DFT results

TiCoNi2 (Ama2, #40)
functional: DFT (r2SCAN)
mean atomic volume: 11 Å³ per atom

ZnBeSe2 (Pna21, #33)
functional: r²SCAN+rVV10
net magnetic moment μ: 0.0 μB per atom

GdBrCl2 (Cm, #8)
functional: r²SCAN+rVV10
calculated band gap of the free-standing monolayer: 3.93 eV

ordered Cs0.75K0.25F (Pm-3m, #221)
functional: DFT (r2SCAN)
crystallographic density D_x: 4.17 g/cm3
energy above the convex hull of competing phases: 41 meV/atom
E_coh per atom: 3.63 eV per atom

B-doped Si (10^15.3 cm⁻³) grown at 1100 °C
functional: VASP (PBEsol)
log₁₀(p/cm⁻³): 16.11
E_A − E_V: 0.0263 eV
thermodynamic supersaturation: -1.54 eV

Ac2Ti2O7 (Fd-3m, #227)
functional: DFT (r2SCAN)
net magnetic moment μ: 0.0 μB per atom

Cu2ZnSiS4 (Pnma)
functional: hybrid DFT (HSE06)
calculated minimum vertical gap between the valence and conduction bands: 2.58 eV
experimental value: Cu2ZnSiS4 (wurtz-stannite, Pmn21): smallest direct gap = 3.32 eV (300 K)

YPtAl(101) surface (Pnma, #62)
functional: RPBE
H adsorption energy (RPBE): -0.47 eV

GaSb:Cd (N_Cd = 10^19.81 cm⁻³, T_growth = 450 °C, anion share = 0.75)
functional: VASP (PBEsol with hybrid band edges)
log₁₀(p/cm⁻³): 19.81
log₁₀(compensating charge density/cm⁻³): 15.63
thermodynamic supersaturation: 0.121 eV

α-Zn2V2O7 (C2/c, #15)
functional: DFT (r2SCAN)
mean atomic volume: 13 Å³ per atom
experimental value: Zn2V2O7 (C2/m): volume = 12.71 Å³/atom (diffraction)

CdSb2O4 (C2/m, #12)
functional: DFT (r2SCAN)
ΔE_f: -1.4 eV per atom

NaYCdF6 (P3, #143)
functional: r²SCAN+rVV10
mean atomic volume: 12 Å³ per atom

Gd2Ru5B4 (Fmmm, #69)
functional: DFT (r2SCAN)
mean atomic volume: 14 Å³ per atom

LiSi11BO24 (P1, #1), neutral point defect V(Li), under lithium-rich conditions
functional: DFT (r2SCAN)
defect formation enthalpy ΔH_f: 4.5 eV

BiCuO2 (C2/c, #15)
functional: r²SCAN+rVV10
net magnetic moment μ: 0.0 μB per atom

layer of Ga18In18N36 10 nm thick containing barium impurities
functional: VASP (HSE06 on PBE+U geometries)
defect level (VBM = 0): 1.116 eV
electron capture barrier ΔE_b: 0.000740 eV
decimal logarithm of the non-radiative Shockley–Read–Hall lifetime: -9.87 s